Simulation summary

crystal, symmetry, case, lab value, functional, result
magnesium niobate, "C2, #5", -, "MgNb2O6 (Pbcn): formation enthalpy -2576 kJ/mol (powder, DSC heat of reaction of MgO with Nb2O5)", PBEsol, formation energy per atom -2.73 eV/atom
B2SO6, "P21/c, #14", -, -, r²SCAN, magnetic moment 0.00 μB/atom
CdBeS2, Pna21, P on S's site, -, the study of a defect in HSE06 (with r2SCAN+rVV10's lattice and size correction), donor level below the CBM (HSE06) 2.29 eV; E_A − E_VBM of the defect (HSE06) 1.34 eV; deepest defect level from the nearest band edge (HSE06) 1.34 eV
InAlF6, P21/c, no spin, -, r2SCAN+rVV10, formation energy per atom -3.37 eV/atom
NaLaSe2, I41/amd, -, -, r2SCAN+rVV10, volume 28.0 Å^3/atom
CoPt2Zn(111) surface, "P4/mmm, #123", -, -, RPBE, non-dissociative O2 adsorption energy with the RPBE functional -0.82 eV
HgSi2O4(100) surface, "F-43m, #216", -, -, r²SCAN, E_surf 1.00 J m⁻²
Mg5Pt6Tl, P4/mmm, -, -, r²SCAN, calculated VBM–CBM gap 0.00 eV
Tl2Ag2HfTe4, "P42/mcm, #132", -, -, r2SCAN+rVV10, calculated density 7.49 g/cc; cohesive energy 3.53 eV/atom
Ti19O4N17, "P-1, #2", no spin, -, r²SCAN, formation energy per atom -2.10 eV/atom
Sm4RhSn4(10-1) surface, "C2/m, #12", -, -, PBEsol, work function Φ 3.27 eV
Dy3ThRu3, R3m, -, -, r²SCAN, volume 22.1 Å^3/atom
Na2Zn2O3, "P43212, #96", -, -, r²SCAN, G 33 GPa; Young's modulus (Y) 87 GPa
LuCo2B2(116) surface, "I4/mmm, #139", no spin, -, r²SCAN, E_surf 2.39 J m⁻²
Pd2B(110) surface, "Pbcn, #60", -, -, "BEEF-vdW, on RPBE's structures", energy of adsorption E_ad of hydrogen at the BEEF-vdW level 0.09 eV; energy of adsorption E_ad of sulfur at the BEEF-vdW level -1.21 eV; BEEF-vdW adsorption energy of H relative to that of S 1.30 eV
MoSeCl, "P-1, #2", -, -, r2SCAN+rVV10, volume 21.0 Å^3/atom
Pt4Cu, "I4/m, #87", -, -, r²SCAN, volume 14.6 Å^3/atom
CaAg2ZrO4, "P2/c, #13", -, -, HSE06, calculated VBM–CBM gap 3.45 eV
Ti4CuAu3, "Pmma, #51", -, -, r²SCAN, calculated density 10.84 g/cc; decomposition energy ΔE_d (compound minus competing phases) 22 meV/atom; cohesive energy 4.49 eV/atom; DOS at E_F 0.64 per eV per atom
CsBiTe2, P63/mmc, -, -, the RPA on formation and cohesion (on r2SCAN's orbitals), ΔE_f^RPA -0.71 eV/atom
thallium indium diselenide, "R-3m, #166", -, "TlInSe2 (I4/mcm): band gap 1.12 eV (thermal gap from electrical transport); TlInSe2 (TlSe type, I4/mcm): smallest direct gap 1.36 eV (single crystal, forbidden direct transition, extrapolated to zero pressure, optical absorption)", HSE06, calculated smallest direct gap 1.07 eV; calculated fundamental gap including spin–orbit effects 0.42 eV
Rh3Bi4(31-1) surface, "C2/m, #12", -, -, r2SCAN+rVV10, E_surf 0.86 J m⁻²
La2Y2O4TeF2, "I4/mmm, #139", -, -, r²SCAN, volume 17.3 Å^3/atom
ThMn2Pt3Sb3(110) surface, "Imm2, #44", -, -, r²SCAN, work function Φ 4.29 eV
KNbO3, R3m, -, "KNbO3 (orthorhombic perovskite, Amm2): formation enthalpy -1336 kJ/mol (powder, 298 K, oxide melt solution calorimetry with thermochemical cycle)", HSE06, formation energy per atom -1.89 eV/atom
Ba4GeP4, "P-43n, #218", -, -, HSE06, calculated smallest direct gap 1.68 eV; calculated fundamental gap including spin–orbit effects 1.65 eV
ordered Mg2.75Zn0.25PN, "P1, #1", -, -, HSE06, calculated VBM–CBM gap 2.23 eV
ThPdSn, F-43m, "(100) surface, sites: 1", -, the study of adsorption in the RPA (on RPBE's orbitals and r2SCAN's structures), CO adsorption energy (RPA) -0.78 eV
LuMnN, "P4/nmm, #129", -, -, r²SCAN, calculated density 9.60 g/cc; decomposition energy ΔE_d (compound minus competing phases) 56 meV/atom; cohesive energy 5.41 eV/atom; DOS at E_F 0.27 per eV per atom
ordered In0.5Al0.5N, "P3m1, #156", -, -, r2SCAN+rVV10, volume 12.8 Å^3/atom
Ti6TaSnO(014) surface, "Pmn21, #31", -, -, r²SCAN, E_surf 1.89 J m⁻²
Ba2BeSiO2N2(100) surface, "C2, #5", -, -, "HSE06, as a correction to r2SCAN+rVV10", IP (HSE06) 2.15 eV; electron affinity (EA) from the HSE06 hybrid functional -2.00 eV